With r²SCAN, we obtain for LaAuZnP2 (P3m1, no. 156) (on the lattice of LaAuZnAs2) (remark: without LO-TO splitting) a highest zone-center phonon frequency of 252 cm⁻¹.
With MACE-MPA-0 (machine-learned potential), we obtain for ordered Sn0.1Ge0.3Si0.6 (R3m, no. 160) (+1.2% biaxial strain in the (0001) plane) (remark: without LO-TO splitting) a highest zone-center phonon frequency of 400 cm⁻¹.
Calculations on Ba4AsSe2Br (P2/m, no. 10) (on the lattice of Ba4AsSe2Cl) with PBEsol (remark: without LO-TO splitting) yield a highest zone-center phonon frequency of 143 cm⁻¹.
With PET-OMat-S (machine-learned potential), we obtain for cubic perovskite CaFeO3 (remark: without LO-TO splitting) a highest zone-center phonon frequency of 597 cm⁻¹.
With EAM (force field), we obtain for PtAg3 (Pm-3m, no. 221) (at 4 GPa) (remark: without LO-TO splitting) a highest zone-center phonon frequency of 203 cm⁻¹.
With r²SCAN, we obtain for BaCrF6 (R-3m, no. 166) (-0.5% biaxial strain in the (0001) plane) (remark: without LO-TO splitting) a highest zone-center phonon frequency of 621 cm⁻¹.
With PBEsol, we obtain for WRu (Pmma, no. 51) (on the lattice of WPt) (remark: without LO-TO splitting) a highest zone-center phonon frequency of 173 cm⁻¹.
With PBEsol, we obtain for ordered Ga0.5Al0.5N (Pmm2, no. 25) (remark: without LO-TO splitting) a highest zone-center phonon frequency of 770 cm⁻¹.
With vdW-DF, we obtain for Al2S3 (C2/m) (remark: without LO-TO splitting) a highest zone-center phonon frequency of 520 cm⁻¹.
With HSE06, we obtain for HfNiAs (P63/mmc, no. 194) (remark: without LO-TO splitting) a highest zone-center phonon frequency of 340 cm⁻¹.
With r2SCAN+D3(BJ)-ATM, we obtain for SrAgSCl (P4/nmm, no. 129) (-2.4% uniaxial strain along [001]) (remark: without LO-TO splitting) a highest zone-center phonon frequency of 274 cm⁻¹.
With rVV10, we obtain for ordered AlSe0.5S0.5 (P3m1, no. 156) (on the lattice of Ga2SeS) (remark: without LO-TO splitting) a highest zone-center phonon frequency of 454 cm⁻¹.
Calculations on ScGe2 (Cmcm, no. 63) with LDA (remark: without LO-TO splitting) yield a highest zone-center phonon frequency of 284 cm⁻¹.
Calculations on CdBiSbTe (R3m, no. 160) with PET-OMat-S (machine-learned potential) (remark: without LO-TO splitting) yield a highest zone-center phonon frequency of 152 cm⁻¹.
Measurements on unstrained MoP (P-6m2) find a highest zone-centre phonon of 409 cm⁻¹ (single crystal, Raman at room temperature). With PET-OMat-S (machine-learned potential), we obtain for MoP (P-6m2) (+1% biaxial strain in the (11-20) plane) (remark: without LO-TO splitting) a highest zone-center phonon frequency of 393 cm⁻¹.
With PBEsol+D3(BJ), we obtain for Ba2BeN2 (I4/mmm, no. 139) (-0.75% uniaxial strain along [100]) (remark: without LO-TO splitting) a highest zone-center phonon frequency of 1213 cm⁻¹.
Calculations on CaMgAsI (R-3m, no. 166) (on the lattice of CaMgSbI) with PET-OMat-S+D3(BJ) (machine-learned potential) (remark: without LO-TO splitting) yield a highest zone-center phonon frequency of 286 cm⁻¹.
Calculations on NaLiH4O2BrI (Pm, no. 6) (at 2 GPa) with r²SCAN (remark: without LO-TO splitting) yield a highest zone-center phonon frequency of 3546 cm⁻¹.
Calculations on Y2Rh (R-3m, no. 166) (on the lattice of La2Rh) with PBEsol (remark: without LO-TO splitting) yield a highest zone-center phonon frequency of 162 cm⁻¹.
Calculations on Li2RaPbSe4 (I-42m, no. 121) with HISS (remark: without LO-TO splitting) yield a highest zone-center phonon frequency of 284 cm⁻¹.
Calculations on Hf5TiS6 (P-62m) (+1% biaxial strain in the (0001) plane) with r²SCAN (remark: without LO-TO splitting) yield a highest zone-center phonon frequency of 356 cm⁻¹.
Calculations on ordered Ga0.4Al0.6N (Imm2, no. 44) with PBEsol (remark: without LO-TO splitting) yield a highest zone-center phonon frequency of 762 cm⁻¹.
Experiment gives CdS (F-43m) a highest zone-centre phonon of 246 cm⁻¹ (film, 4.1 nm, 100 K, in situ resonant Raman). Calculations on hexagonal CdS (-1% uniaxial strain along [0001]) with r²SCAN (remark: without LO-TO splitting) yield a highest zone-center phonon frequency of 297 cm⁻¹.
Calculations on PbSi3CGe3 (Pmm2) (+3.6% biaxial strain in the (100) plane, other dimensions held) with PBEsol (remark: without LO-TO splitting) yield a highest zone-center phonon frequency of 683 cm⁻¹.